Simulation summary

compound; symmetry; theory; volume [Å³/atom]; expt.
AlIn3N4; P-43m; r2SCAN; 14.1; -
marcasite-type FeP2; Pnnm; PBEsol; 12.4; -
hexagonal close-packed Ni; -; PBEsol; 10.4; Ni (Fm-3m): volume 10.94 Å³/atom (293 K, diffraction)
Hf3N2; #12; PET-MAD-S 1.6 (machine-learned potential); 13.8; -
Pt2GeSi; Pmn21; PBE; 16.1; -
PtSeTe; #156; PET-OMat-S (machine-learned potential); 23.5; -
Sn2MgBr6; #162; PET-OMAD-S (machine-learned potential); 30.6; -
TlSe-type InTlTe2; -; PET-OMat-S (machine-learned potential); 34.9; volume 32.38 Å³/atom (diffraction)
WC-type NbN; -; MACE-MPA-0 (machine-learned potential); 10.9; volume 10.44 Å³/atom (diffraction)
Sn4Cu3Au; #164; SevenNet-l3i5 (machine-learned potential); 20.3; -
K2S3; #36; PET-MAD-S 1.6 (machine-learned potential); 27.3; volume 27.08 Å³/atom (diffraction)
zinc-blende CdTe; -; LDA; 32.5; volume 34.01 Å³/atom (diffraction)
BiSbSe3; #160; r2SCAN+D3(BJ); 28.0; -
Ga2InSc2N5; #44; LDA; 10.6; -
galena (PbS); -; r2SCAN; 26.7; volume 25.98 Å³/atom (200 K, diffraction)
InAl2ScN4; #166; PBEsol; 10.1; -
VY2PO8; #119; LDA; 12.2; -
GeSSe; #156; r2SCAN+D3(BJ); 21.2; -
Zn2CdMgO4; #38; PBEsol; 13.5; -
Al6ZnAgHf4; #12; PBE; 17.4; -
Pb3SeTe2; #164; PET-OMat-S (machine-learned potential); 33.5; -
NiCoSi2; #4; MACE-MPA-0 (machine-learned potential); 10.9; -
Cd2Ni3Ti3Si; #38; MACE-MPA-0 (machine-learned potential); 14.9; -
Mg4ZnO5; Immm; rigid-ion Morse (force field); 9.4; -